Simulation summary

crystal  symmetry  case  functional  remark  result  measured
hexagonal ordered In0.5Ga0.5S  P63mc, no. 186  sheet, number of layers: 1  HSE06@PBE  doubtful  EA 4.2 eV  -
monoclinic In2AlN3 (indium aluminum nitride)  Cm, no. 8  -  PET-OMat-S (machine-learned potential)  -  compression modulus 139 GPa  -
Zn2SSe  P3m1  (11-20) surface, 9.9 Å film  HSE06@PBE  -  EA 3.5 eV  -
Pd6Bi3SbSe4  Cm  -  r²SCAN  -  electronic DOS in a window of about ±0.4 eV centered on the Fermi energy 0.313 states/eV per atom  -
rhombohedral BaReO3 (barium rhenium oxide)  R-3m, no. 166  +1.5% biaxial strain in the (111) plane, indexed on the ordered cell  PBE+U  -  electronic DOS in a window of about ±0.4 eV centered on the Fermi energy 0.591 states/eV per atom  -
tetragonal zinc diphosphide(001) surface  -  13.8 Å thick film  PBEsol  -  calculated direct band gap 1.743 eV  bulk ZnP2 (P41212): smallest direct gap 2.46 eV (optical spectra)
cubic ordered PbTe0.75Se0.25  Pm-3m, no. 221  -  LDA  -  volume 31 Å³ per atom  -
monoclinic ordered Al1.5In0.5BPAs2  C2, no. 5  -  PBE  -  enthalpy of formation -0.1 eV atom⁻¹  -